We ran r2SCAN+D3(BJ)+SOC on intermetallic IrRhPt6 (space group No. 187) (-3.6% biaxial strain in the (0001) plane) and found that its DOS near EF (about ±0.2 eV) is 1.282 states/eV per atom.
We ran PBEsol on Mn2NiS2Se (space group No. 156) (+1% biaxial strain in the (11-20) plane) (remark: doubtful) and found that its DOS near EF (about ±0.2 eV) is 0.517 states/eV per atom, its spin polarization around the Fermi energy is 28.59 %, its largest atomic spin magnetic moment is 3.768 μ_B, its E(ε) − E(0) is 1.238 meV per atom and its avg. in-plane stress (+ = tension) is 1.527 GPa.
We ran BLYP on intermetallic PdCu3InBi (space group No. 187) (at 4 GPa) (remark: doubtful) and found that its DOS near EF (about ±0.2 eV) is 0.308 states/eV per atom.
We ran r2SCAN on Co (space group No. 229) and found that its DOS near EF (about ±0.2 eV) is 0.955 states/eV per atom, its mean carrier speed at the Fermi energy is 4.921 10⁵ m/s, its spin polarization around the Fermi energy is -71.84 % and its largest atomic spin magnetic moment is 1.966 μ_B. In the lab, Co (Im-3m) shows an ordered moment of 1.7 μB (film, for Co).